formula, space group, case, functional, mean atomic volume [A^3/atom], experimental value
orthorhombic FeTm2B4, Ibam, -, GGA-PBE, 14.4, -
AuCu3-type In3Y, Pm-3m, -, GGA-PBEsol, 23.8, volume = 24.33 Å³/atom (diffraction)
cubic GeFe2O4, Fd-3m, -1.2% (110) biaxial strain, GGA-PBEsol, 10.3, unstrained GeFe2O4 (Fd-3m): volume = 10.63 Å³/atom (diffraction)
orthorhombic Al3P2As, Imm2, -, GGA-PBE, 21.7, -